Benchmark for tetragonal PdS

### Lattice constant a
| source | value | notes |
|---|---|---|
| measured | 6.429 Å | tetragonal, single crystal, X-ray diffraction |
| MS2 | 6.455 Å | calculated |
| revPBE | 6.558 Å | calculated |
| r2SCAN0 | 6.437 Å | calculated |
| hybrid DFT (HSE06) | 6.448 Å | calculated |
| PBE+D3 | 6.428 Å | calculated |
| BEEF-vdW | 6.572 Å | calculated |
| DFT (LDA) | 6.35 Å | calculated |
| DFT (PBE) | 6.511 Å | calculated |
| r2SCANh | 6.457 Å | calculated |
| DFT (PBEsol) | 6.403 Å | calculated |
| HSEsol | 6.386 Å | calculated |
| PBE0 | 6.452 Å | calculated |
| optB86b-vdW | 6.466 Å | calculated |
| DFT (r2SCAN) | 6.474 Å | calculated |

### Band gap
| source | value | notes |
|---|---|---|
| measured | 1.6 eV | approximate, n-type |
| hybrid DFT (HSE06) | 0.85 eV | calculated |
| DFT (PBEsol) | 0.00 eV | calculated |
| HSE06+D3 | 0.90 eV | calculated |
| optB88-vdW | 0.00 eV | calculated |
| r2SCAN-L | 0.08 eV | calculated |
| MS2 | 0.27 eV | calculated |
| revTPSS | 0.05 eV | calculated |
| DFT (r2SCAN) | 0.17 eV | calculated |
| DFT (LDA) | 0.00 eV | calculated |
| LAK | 0.23 eV | calculated |
| PBE0 | 1.53 eV | calculated |
| DFT (PBE) | 0.00 eV | calculated |
| optB86b-vdW | 0.00 eV | calculated |
| rVV10 | 0.00 eV | calculated |

### Density
| source | value | notes |
|---|---|---|
| measured | 6.6 g/cm³ | B34 |
| r2SCAN+rVV10 | 6.69 g/cm³ | calculated |
| hybrid DFT (HSE06) | 6.68 g/cm³ | calculated |
| r2SCANh | 6.66 g/cm³ | calculated |
| DFT (PBEsol) | 6.822 g/cm³ | calculated |
| DFT (r2SCAN) | 6.61 g/cm³ | calculated |
| HSEsol | 6.88 g/cm³ | calculated |
| DFT (PBE) | 6.51 g/cm³ | calculated |

### Lattice constant c
| source | value | notes |
|---|---|---|
| measured | 6.611 Å | tetragonal, single crystal, X-ray diffraction |
| measured | 6.63 Å | tetragonal |
| measured | 6.608 Å | PdS type, tP16 |
| measured | 6.64 Å | PdS type |
| DFT (r2SCAN) | 6.636 Å | calculated |
| revPBE+D3 | 6.576 Å | calculated |
| vdW-DF3-opt2 | 6.635 Å | calculated |
| HSEsol | 6.558 Å | calculated |
| PBE0 | 6.618 Å | calculated |
| r2SCANh | 6.622 Å | calculated |
| hybrid DFT (HSE06) | 6.616 Å | calculated |
| revPBE | 6.708 Å | calculated |
| DFT (PBEsol) | 6.577 Å | calculated |
| r2SCAN0 | 6.604 Å | calculated |
| B3LYP | 6.735 Å | calculated |
| rVV10 | 6.726 Å | calculated |
| DFT (LDA) | 6.531 Å | calculated |
| DFT (PBE) | 6.67 Å | calculated |

### Volume
| source | value | notes |
|---|---|---|
| measured | 17.07 Å³/atom | diffraction |
| measured | 17.08 Å³/atom | diffraction |
| hybrid DFT (HSE06) | 17.22 Å³/atom | calculated |
| r2SCAN+D4 | 17.5 Å³/atom | calculated |
| MACE-MPA-0 (a learned potential that was trained on PBE), at its own relaxed structure and not DFT's | 18 Å³/atom | calculated |
| DFT (r2SCAN) | 17.38 Å³/atom | calculated |
| HSE06+D3 | 16.56 Å³/atom | calculated |
| SevenNet-l3i5 (machine-learned potential) | 17.79 Å³/atom | calculated |
| DFT (PBEsol) | 16.86 Å³/atom | calculated |
| DFT (LDA) | 16.46 Å³/atom | calculated |
| PBE0 | 17.22 Å³/atom | calculated |
| SCAN | 17.25 Å³/atom | calculated |
| DFT (PBE) | 17.67 Å³/atom | calculated |
| r2SCANh | 17.26 Å³/atom | calculated |
| BLYP | 18.89 Å³/atom | calculated |
| PBE+D3 | 17.05 Å³/atom | calculated |